Calculated properties

We ran MS1 on tetragonal CdAg (I4₁/amd) and found that its volume is 19 Å³/atom. In experiments on CdAg (Pm-3m), the volume is 18.46 Å³/atom (diffraction).
We ran PET-OMat-S (machine-learned potential) on NbNiSn (P63/mmc) and found that its volume is 17 Å³/atom.
We ran PET-OMAD-S (machine-learned potential) on L21 ZrCu₂In (at p = 4 GPa) and found that its volume is 15 Å³/atom. In experiments on ZrCu2In (Fm-3m) at ambient pressure, the volume is 16.15 Å³/atom (diffraction).
When tetragonal MgScNO (P4/mmm) (at p = 5 GPa) is calculated with DFT-PBEsol, the volume is 10 Å³/atom.
When Be2Si2P3As (C2) is calculated with DFT-r2SCAN, the volume is 17 Å³/atom.
When orthorhombic Sr₂Ga₂Al (Immm) is calculated with DFT-r2SCAN, the volume is 28 Å³/atom.
When orthorhombic AgScSnS₄ (Imma) is calculated with DFT (LDA), the volume is 21 Å³/atom.
We ran DFT-r2SCAN on tetragonal La₂O₂Te (I4/mmm) and found that its volume is 22 Å³/atom. In the lab, it shows a volume of 22.13 Å³/atom (diffraction).